BiCuSCl2 (Cmcm): calculated and measured properties

Mean speed of sound: calculated: r²SCAN 2.17 km/s | expt.: 1.633 km/s (orthorhombic Cmcm, ceramic, 300 K, pulse-echo ultrasound)
Volume: calculated: HSE06 22.42 Å³/atom; MACE-MPA-0 (machine-learned potential) 22.82 Å³/atom; PBE 22.68 Å³/atom; PET-OMat-S+D3(BJ) (machine-learned potential) 21.15 Å³/atom; PET-MAD-S 1.6 (machine-learned potential) 21.83 Å³/atom; vdW-DF-cx 20.97 Å³/atom; r²SCAN 21.94 Å³/atom; LDA 20.23 Å³/atom; r2SCAN+D3(BJ) 21.33 Å³/atom; MACE-MPA-0+D3(BJ) (machine-learned potential) 21.45 Å³/atom; PBE+D3(BJ) 21.3 Å³/atom; r2SCAN+rVV10 21.36 Å³/atom; vdW-DF3-opt2 21.58 Å³/atom; optB88-vdW 22.46 Å³/atom | expt.: 21.81 Å³/atom (diffraction)
Band gap: calculated: r²SCAN 0.79 eV; HSE06 1.64 eV; GW (G0W0@PBE) 1.21 eV; vdW-DF3-opt2 0.66 eV; optB88-vdW 0.60 eV; r2SCAN+rVV10 0.77 eV; PBE 0.64 eV; LDA 0.49 eV; r2SCAN+D3(BJ) 0.80 eV; LDA (VWN) 0.58 eV; PBEsol 0.59 eV; HSEsol 1.62 eV; r2SCAN+D4 0.79 eV; PBE+D3 0.61 eV | expt.: 1.25 eV (orthorhombic Cmcm, powder, UV-vis-NIR diffuse reflectance)